Simulation summary

formula, symmetry, system, experimental value, functional, remark, result
ordered Hf0.25Zr0.25Ti0.5S2, "P3m1, no. 156", -, -, SCAN+rVV10, -, calculated energy band gap 0.51 eV
Br6In2KY, "R3, no. 146", -, -, PET-OMat-S (machine-learned potential), -, G_VRH 3.49 GPa; Hill Young's modulus EH 9.51 GPa; elastic tensor component C11 18.63 GPa; elastic tensor component C12 12.92 GPa; elastic tensor component C13 8.68 GPa; elastic tensor component C33 11.95 GPa
PbGe2SSeTe, I4mm, on the lattice of Sn2PbSSeTe, -, HSE, -, calculated energy band gap 1.22 eV
AlB2GaO7Sr, "R3, no. 146", -, -, optB88-vdW, -, "calculated direct gap Eg,dir 4.185 eV"
Al2As3Ga, "I-4m2, no. 119", -1% [001] uniaxial strain, -, GGA-PBEsol, -, V/N 22.7 Å3/atom
MoSi2-type AlAu2, -, -, -, HSE, -, V/N 16.4 Å3/atom
CsMg4Bi3, P4/mmm, -, -, r²SCAN, -, V/N 33.9 Å3/atom
V3CrMo, Cmcm, -, -, PET-OMat-S (machine-learned potential), -, V/N 13.5 Å3/atom
BiScF6, R-3, -, -, GGA-PBEsol, without LO-TO splitting, top zone-centre optical mode 584 1/cm
ordered Cd0.5Hg0.5S, "R3m, no. 160", -, -, HSE, -, "calculated direct gap Eg,dir 1.019 eV"
FeIn4Ru3Sc4, "Imm2, no. 44", -, -, GGA-PBEsol, -, average distance d_avg from Fe to the 14 nearest atoms 2.987 angstrom
Rh2TaZn, "P4/mmm, no. 123", -, -, HSE, -, formation energy -0.66 eV per atom
GaInLaSn, "Pmmm, no. 47", -, -, GGA-PBEsol, -, bulk elastic modulus 63 GPa
GaAl4As4Sb, Imm2, -, -, PET-OMAD-S (machine-learned potential), -, formation energy -0.33 eV per atom
Cu2SnGeTe4, I-42m, -, -, MACE-MPA-0 (machine-learned potential), without LO-TO splitting, top zone-centre optical mode 172 1/cm
Al4Cu4MoV3, "I4mm, no. 107", -, -, r²SCAN, -, "near-Fermi-level density of states (DOS, window half-width ≈ 0.4 eV) 0.459 states/eV per atom; largest normal-mode wavenumber at the simulation cell's Brillouin-zone center 333.9 1/cm; ΔH_mix relative to VCuAl (P4/nmm) and MoCuAl (P4/nmm) -5.803 meV atom⁻¹"
C2TaV2, "R-3m, no. 166", -, -, GGA-PBEsol, -, elastic tensor component C33 445.2 GPa; elastic tensor component C44 103.9 GPa; ν_VRH 0.267; longitudinal acoustic velocity (polycrystalline average) 6.871 km/s; transverse acoustic velocity vT in polycrystalline form 3.876 km/s; Debye temperature (elastic) 579.3 K
orthorhombic SSn, "Pnma, no. 62", pressure: 1.5 GPa, "SSn (alpha-SSn, orthorhombic Pnma) at ambient pressure: smallest direct gap = 1.3 eV (single crystal, 300 K, spectroscopic ellipsometry)", vdW-DF3-opt1, -, "calculated direct gap Eg,dir 0.688 eV"
C4Mo2TaV, "R-3m, no. 166", -, -, MACE-MPA-0 (machine-learned potential), -, elastic tensor component C44 201.7 GPa; ν_VRH 0.288; longitudinal acoustic velocity (polycrystalline average) 7.609 km/s; transverse acoustic velocity vT in polycrystalline form 4.152 km/s; Debye temperature (elastic) 633.1 K
ordered Zn0.2Hg0.8S0.2Se0.2Te0.6, "Cm, no. 8", -, -, PET-MAD-S 1.6+D3(BJ) (machine-learned potential), -, formation energy -0.30 eV per atom
CGaV2 MAX phase, -, +3.6% [11-20] uniaxial strain, -, r²SCAN, -, V/N 12.0 Å3/atom
ordered In0.5Al0.5Se, "I4/mcm, no. 140", -, -, r²SCAN, -, ρ 4.837 g/cm³; ⟨dNN⟩ 2.550 angstrom; a 8.254 angstrom; cell parameter along the c axis 6.042 angstrom; average distance d_avg from Al to the 4 nearest atoms 2.392 angstrom
VPd2Au, P4/mmm, -, -, SevenNet-0 (machine-learned potential), -, formation energy -0.21 eV per atom
Be2Cd3Se2Te3, "R3m, no. 160", -, -, GGA-PBEsol, -, Debye temperature (elastic) 198.6 K